Computed values

| compound | space group | system | method | result | experimental value |
|---|---|---|---|---|---|
| FeNbAs2Cl2 | P-6m2, #187 | - | PBE+D3(BJ) | electronic density of states near the Fermi level (within about 0.2 eV) 0.569 states/eV per atom; spin polarization near the Fermi level 22.71 %; maximum local spin moment 0.291 Bohr magnetons | - |
| Li8PbO6 | R-3, #148 | uniaxial [0001] strain of +1.6% | DFT-r2SCAN | calculated minimum direct band gap 3.104 eV | - |
| CaZrMn2Co2 | Imm2, #44 | +1% (001) biaxial strain | DFT (LDA) | electronic density of states near the Fermi level (within about 0.2 eV) 1.141 states/eV per atom; spin polarization near the Fermi level -3.51 %; maximum local spin moment 1.709 Bohr magnetons | - |
| W3ZrS4Se4 | P-6m2, #187 | - | PBE+D3(BJ) | heat of formation -0.8 eV per atom | - |
| TiWAl4 | Amm2, #38 | - | PET-OMAD-S (machine-learned potential) | bulk modulus K 123 GPa | - |
| Li2TaNbO6 | R-3 | - | DFT-PBE | length of lattice vector a 5.210 angstrom; c-axis lattice parameter 13.85 angstrom; ρ_calc 5.871 g/cm3; average nearest-neighbour interatomic distance 1.999 angstrom | - |
| BaCrNO5 | Cm | - | DFT-r2SCAN | net spin moment 0.4 μB/atom | - |
| Ag2AsO3F | C2/c | - | DFT-PBEsol | volume per atom 14 Å^3/atom | - |
| ZrSi2 | Fddd, #70 | - | DFT-r2SCAN | ρ_calc 4.918 g/cm3; average nearest-neighbour interatomic distance 2.653 angstrom; length of lattice vector a 5.108 angstrom; lattice parameter b 8.702 angstrom; c-axis lattice parameter 8.956 angstrom; shortest interatomic distance involving Zr 2.712 angstrom | ZrSi2 (orthorhombic, Cmcm): density = 4.88 g/cm³ (theoretical density) |
| cubic perovskite PbHfO3 | - | at 6 GPa | CHGNet 0.3.0 (machine-learned potential) | volume per atom 14 Å^3/atom | PbHfO3 (Pbam) at ambient pressure: volume = 13.97 Å³/atom (diffraction) |
| IrNi2GeSi2 | Pm, #6 | - | SCAN | electronic density of states near the Fermi level (within about 0.4 eV) 0.192 states/eV per atom | - |
| InScSTe2 | - | sheet, -2% biaxial strain in its plane | LAK | calculated minimum direct band gap 1.409 eV | - |